* Mo3ReS5Se3 [Cm]: PBE+D3(BJ) enthalpy of formation -0.74 eV/atom
* NiPdCoFe [No. 47]: RPBE mean atomic volume 12.7 Å3/atom
* Sn2Si5Ge7 [No. 44], Imm2 site ordering, fraction of unlike pairs = 43%: PBE (remark: doubtful: it includes the strain energy of another functional's geometry) enthalpy of formation 0.08 eV/atom
* NbTaY2O8 [No. 3], under an applied pressure of 4 GPa: PBE0@PBE theoretical VBM–CBM gap 6.34 eV
* Ti3ZrSe8 [No. 65]: PBE D(E) averaged from about 0.4 eV below to about 0.4 eV above E_F 0.289 states/eV per atom
* GaInN2 [No. 166]: PBE C33 381.0 GPa, C44 95.54 GPa, Hill-averaged Poisson ratio 0.360, v_L (polycrystal) 5.702 km/s, S-wave velocity of the polycrystalline material 2.664 km/s, Debye temperature from elastic constants 396.9 K
* Sn7Si [No. 156]: PET-OMAD-S (machine-learned potential) C44 16.52 GPa, Hill-averaged Poisson ratio 0.309, hardness (Vickers, empirical estimate) 2.859 GPa, v_L (polycrystal) 3.542 km/s, S-wave velocity of the polycrystalline material 1.864 km/s, Debye temperature from elastic constants 194.0 K
* ZrGeN2 [No. 123]: PBEsol D(E) averaged from about 0.2 eV below to about 0.2 eV above E_F 0.393 states/eV per atom, average v_F 7.014 10⁵ m/s
* cubic perovskite SnPbO3: r²SCAN mean atomic volume 13.6 Å3/atom; vs experiment: SnPbO3 (Fd-3m): volume 15.39 Å³/atom (diffraction)
* 21R-SiC [R3m], -2% uniaxial strain along [1-100]: PBE theoretical VBM–CBM gap 1.56 eV; vs experiment: unstrained SiC (21R, R3m): band gap 2.86 eV (4.2 K, indirect, exciton gap (exciton binding energy not added))
* ZnHg2MgO4 [No. 47], under an applied pressure of 16 GPa: BLYP mean atomic volume 12.0 Å3/atom
* ScInCu2O4 [No. 10]: PBEsol static k value 11.5
* MgZnO2 [Pmn21]: PBEsol bulk elastic modulus 120 GPa
* SrTiO3 [Amm2], -3% uniaxial strain along [001]: LDA mean atomic volume 11.4 Å3/atom; vs experiment: unstrained SrTiO3 (Pm-3m): volume 11.85 Å³/atom (diffraction)
* AlGaN2 [P4/mmm], +1% uniaxial strain along [110], other dimensions held: r²SCAN elastic strain energy 1.090 meV atom⁻¹, uniaxial stress (tension positive) 3.877 GPa
* Mo3ReO12 [No. 6]: r2SCAN+rVV10 D(E) averaged from about 0.4 eV below to about 0.4 eV above E_F 0.094 states/eV per atom